According to PBEsol, LaFe₂Zn₂C in No. 123 (fixed LaRu₂Zn₂C cell) has an electronic DOS in a window of about ±0.2 eV centered on the Fermi energy of 0.942 states/eV per atom, a spin polarization near the Fermi level of -52.07 %, a Hill-averaged shear modulus G_H of 44.86 GPa, a Young's modulus (Voigt–Reuss–Hill average) of 113.7 GPa, a C11 of 126.1 GPa and a C12 of 46.78 GPa.
At the r2SCAN level, Ni₃Co₂ in No. 15 shows an electronic DOS in a window of about ±0.2 eV centered on the Fermi energy of 0.898 states/eV per atom, a spin polarization near the Fermi level of -71.23 % and a highest spin moment of any atom of 1.990 μ_B.
According to r2SCAN, BaNi2Ga5 in Immm has an electronic DOS in a window of about ±0.2 eV centered on the Fermi energy of 0.307 states/eV per atom, a Hill-averaged shear modulus G_H of 48.87 GPa, a Young's modulus (Voigt–Reuss–Hill average) of 118.8 GPa, a Poisson's ratio ν_H in the Hill approximation of 0.215, a speed of sound (longitudinal, polycrystalline) of 4.420 km s⁻¹ and a transverse sound velocity v_t of the polycrystalline aggregate of 2.662 km s⁻¹.
According to r2SCAN+SOC, Rh5MgAl4 in P4/mmm has an electronic DOS in a window of about ±0.2 eV centered on the Fermi energy of 0.175 states/eV per atom.
According to rMS-RPBEl, CoIrNi₂Cu₂ in No. 12 has an electronic DOS in a window of about ±0.2 eV centered on the Fermi energy of 0.977 states/eV per atom, a spin polarization near the Fermi level of -45.64 % and a highest spin moment of any atom of 1.904 μ_B.
At the r2SCAN+SOC level, Ti₃Te in No. 223 (+2% strain along [001], no Poisson relaxation) shows an electronic DOS in a window of about ±0.2 eV centered on the Fermi energy of 1.445 states/eV per atom, an E(ε) − E(0) of 4.677 meV/atom and a uniaxial stress (tension positive) of 3.980 GPa.
At the r2SCAN level, AuIn₂ in No. 225 (shear strain of +3.6% between the [001] and [110] directions) (remark: doubtful: the k-mesh, or the interpolation on it, may be too coarse) shows an electronic DOS in a window of about ±0.2 eV centered on the Fermi energy of 0.334 states/eV per atom and an avg. Fermi velocity v_F of 11.79 10⁵ m/s.
At the vdW-DF2 level, YPd5Al4 in P4/mmm (-0.75% uniaxial strain along [100]) (remark: doubtful) shows an electronic DOS in a window of about ±0.2 eV centered on the Fermi energy of 0.395 states/eV per atom.
At the PBEsol level, AgSbSn in No. 166 (remark: doubtful) shows an electronic DOS in a window of about ±0.2 eV centered on the Fermi energy of 0.291 states/eV per atom.
According to PBEsol, SrMoO3 in Imma (+1.5% uniaxial strain along [001]) (remark: doubtful) has an electronic DOS in a window of about ±0.2 eV centered on the Fermi energy of 0.392 states/eV per atom.
At the PBEsol level, MnCo₂Zn₃ in No. 65 shows an electronic DOS in a window of about ±0.2 eV centered on the Fermi energy of 0.860 states/eV per atom, a spin polarization near the Fermi level of -56.92 % and a highest spin moment of any atom of 3.010 μ_B.
At the optB88-vdW level, TaNbS₄ in No. 10 shows an electronic DOS in a window of about ±0.2 eV centered on the Fermi energy of 0.574 states/eV per atom.
According to r2SCAN+rVV10, PdNi₃ in No. 139 has an electronic DOS in a window of about ±0.2 eV centered on the Fermi energy of 1.257 states/eV per atom, a spin polarization near the Fermi level of -81.84 % and a highest spin moment of any atom of 0.870 μ_B.
At the PBEsol level, HfIr₅Al₄ in No. 123 shows an electronic DOS in a window of about ±0.2 eV centered on the Fermi energy of 0.222 states/eV per atom.
At the WC level, CaSc₂FeO₆ in No. 148 shows an electronic DOS in a window of about ±0.2 eV centered on the Fermi energy of 0.563 states/eV per atom, a spin polarization near the Fermi level of -100 % and a highest spin moment of any atom of 1.627 μ_B.
At the vdW-DF3-opt2 level, HfZrPt₂Pd₄ in No. 123 (remark: doubtful: the average over energy may be far from the value at the Fermi level itself, and can even change the other way) shows an electronic DOS in a window of about ±0.2 eV centered on the Fermi energy of 0.299 states/eV per atom.
According to PBEsol, Mo₄GaGeC₂ in No. 187 has an electronic DOS in a window of about ±0.2 eV centered on the Fermi energy of 0.532 states/eV per atom.
According to r2SCAN, Co₄In₃Sn₂Sb in No. 156 has an electronic DOS in a window of about ±0.2 eV centered on the Fermi energy of 0.792 states/eV per atom.
According to PBEsol, ScGe₂ in No. 63 (shear strain of +2.25% between the [100] and [001] directions) has an electronic DOS in a window of about ±0.2 eV centered on the Fermi energy of 0.382 states/eV per atom, an E(ε) − E(0) of 2.738 meV/atom and a stress in shear of 2.161 GPa.
According to PBEsol, fcc Au (under uniaxial strain of -1.2% in the [110] direction) has an electronic DOS in a window of about ±0.2 eV centered on the Fermi energy of 0.283 states/eV per atom and an avg. Fermi velocity v_F of 13.43 10⁵ m/s.
At the r2SCAN level, PtPdAgGa in No. 99 shows an electronic DOS in a window of about ±0.2 eV centered on the Fermi energy of 0.251 states/eV per atom, an avg. Fermi velocity v_F of 9.437 10⁵ m/s, a Hill-averaged shear modulus G_H of 51.08 GPa, a Young's modulus (Voigt–Reuss–Hill average) of 138.4 GPa, a C11 of 237.2 GPa and a C12 of 110.9 GPa.
According to HSE06, B2 CoGa in Pm-3m (-0.75% biaxial strain in the (111) plane) has an electronic DOS in a window of about ±0.2 eV centered on the Fermi energy of 0.267 states/eV per atom, an avg. Fermi velocity v_F of 3.764 10⁵ m/s, an E(ε) − E(0) of 1.447 meV/atom and a half-trace of the in-plane stress tensor (compression negative) of -2.856 GPa.
At the HSE06 level, TaNbZn₆ in No. 123 shows an electronic DOS in a window of about ±0.2 eV centered on the Fermi energy of 0.277 states/eV per atom.
At the r2SCAN+rVV10 level, MoTaS₄ in No. 187 shows an electronic DOS in a window of about ±0.2 eV centered on the Fermi energy of 0.389 states/eV per atom.
According to r2SCAN, BaCa₂Sn in No. 63 has an electronic DOS in a window of about ±0.2 eV centered on the Fermi energy of 0.352 states/eV per atom, a Hill-averaged shear modulus G_H of 12.99 GPa, a Young's modulus (Voigt–Reuss–Hill average) of 32.66 GPa, a Poisson's ratio ν_H in the Hill approximation of 0.257, a speed of sound (longitudinal, polycrystalline) of 3.377 km s⁻¹ and a transverse sound velocity v_t of the polycrystalline aggregate of 1.930 km s⁻¹.
According to BLYP, Ba₂ScSe₄ in No. 139 (remark: doubtful: the average over energy may be far from the value at the Fermi level itself, and can even change the other way) has an electronic DOS in a window of about ±0.2 eV centered on the Fermi energy of 1.041 states/eV per atom.
According to TASK, Fe₃Sn₂ in No. 166 (under uniaxial strain of +3% in the [0001] direction) has an electronic DOS in a window of about ±0.2 eV centered on the Fermi energy of 0.522 states/eV per atom, a spin polarization near the Fermi level of -38.98 % and a highest spin moment of any atom of 2.680 μ_B. In experiments on unstrained Fe3Sn2 (rhombohedral, R-3m), the ordered moment is 2.02 μB (for Fe, 4.2 K).
According to r2SCAN+D3(BJ), Hf₂NbS₃Te₃ in No. 156 (biaxial ε_∥ = -2%, (0001) plane) has an electronic DOS in a window of about ±0.2 eV centered on the Fermi energy of 0.471 states/eV per atom and a half-trace of the in-plane stress tensor (compression negative) of -2.590 GPa.
At the r2SCAN+D3(BJ) level, Al₃Se₄ in No. 166 shows an electronic DOS in a window of about ±0.2 eV centered on the Fermi energy of 0.169 states/eV per atom.
According to LAK, cubic double perovskite Ba₂FeMoO₆ has an electronic DOS in a window of about ±0.2 eV centered on the Fermi energy of 0.183 states/eV per atom, a spin polarization near the Fermi level of -100 % and a highest spin moment of any atom of 3.957 μ_B. As measured, it has an ordered moment of 4.1 μB (for Fe, 10 K, neutron powder diffraction).
According to HSEsol, VAg5Zn4 in P4/mmm has an electronic DOS in a window of about ±0.2 eV centered on the Fermi energy of 0.297 states/eV per atom, a spin polarization near the Fermi level of 3.01 % and a highest spin moment of any atom of 2.502 μ_B.
According to PBEsol, CoSn₂ in No. 140 has an electronic DOS in a window of about ±0.2 eV centered on the Fermi energy of 0.489 states/eV per atom.